Calculated properties

monoclinic ZnMg3Se3Te (space group Pm, monoclinic) | r²SCAN+SOC | atomic volume 27.0 Å³/atom
tetragonal In2Mg6N (space group P4/mmm, tetragonal) | MACE-MPA-0 (machine-learned potential) | atomic volume 19.2 Å³/atom
rhombohedral In4NPAs2 (space group R3m, rhombohedral) | r²SCAN | atomic volume 24.4 Å³/atom
rhombohedral Sr2KO6I (space group R-3, rhombohedral), biaxially strained by -0.75% in the (11-20) plane | GGA-PBEsol | atomic volume 15.2 Å³/atom
tetragonal TiAg2BeO4 (space group I-42m, tetragonal) | PBEsol+U | atomic volume 11.9 Å³/atom
monoclinic HgAg2SiSe3Te (space group Cm, monoclinic), biaxially strained by +0.75% in the (001) plane | r²SCAN | atomic volume 27.3 Å³/atom
orthorhombic PbSn4S2Se3 (space group Imm2, orthorhombic), under an applied pressure of 1 GPa | GGA-PBEsol | atomic volume 25.2 Å³/atom
rhombohedral Cu2Pd3 (space group R-3m, rhombohedral), under an applied pressure of 8 GPa | EAM (force field) | atomic volume 13.2 Å³/atom
Ga4BAs5 (space group I-4m2) | CHGNet 0.3.0 (machine-learned potential) | atomic volume 21.2 Å³/atom
rhombohedral TiLa2CaO6 (space group R3, rhombohedral) | MACE-MPA-0+D3(BJ) (machine-learned potential) | atomic volume 13.6 Å³/atom
orthorhombic AlGaCaS4 (space group Cmcm, orthorhombic) | PET-MAD-S 1.6 (machine-learned potential) | atomic volume 22.8 Å³/atom
orthorhombic LiNaK2SSe (space group Pmm2, orthorhombic), biaxially strained by +1% in the (100) plane | r²SCAN | atomic volume 25.7 Å³/atom
cubic NiMn3 (space group Pm-3m, cubic) | LDA (remark: doubtful) | atomic volume 10.0 Å³/atom
tetragonal CdPb6Se7 (space group I4/mmm, tetragonal) | mBEEF | atomic volume 28.9 Å³/atom
rhombohedral Sn2SiGe2 (space group R3m, rhombohedral) | GFN1-xTB (tight binding) | atomic volume 27.3 Å³/atom
CsNaOsO4 (space group I-4), -1% biaxial strain in the (100) plane | PET-OMat-S (machine-learned potential) | atomic volume 24.2 Å³/atom
NbRu3Si4 (space group R3) | GGA-PBEsol | atomic volume 13.5 Å³/atom
Cu2CdSnSeSTe2 (space group Cm) | PBEsol+D3(BJ) | atomic volume 24.9 Å³/atom
trigonal Y3GeS2 (space group P-3m1, trigonal) | GGA-PBEsol | atomic volume 21.8 Å³/atom
stannite ZnCu2SiS4 (space group I-42m, tetragonal) | PET-OMAD-S (machine-learned potential) | atomic volume 17.5 Å³/atom; vs lab value: ZnCu2SiS4 (Pmn21): volume = 18.26 Å³/atom (296 K, diffraction)
Bi3AsS6 (space group R3m) | LDA | atomic volume 23.0 Å³/atom
monoclinic PbK3Se3 (space group C2/m, monoclinic) | r²SCAN | atomic volume 35.5 Å³/atom
cubic Ni4AgZr (space group F-43m, cubic) | HSE06 | atomic volume 13.0 Å³/atom
tetragonal KCsH2I4 (space group I422, tetragonal), under an applied pressure of 1 GPa | r²SCAN | atomic volume 36.1 Å³/atom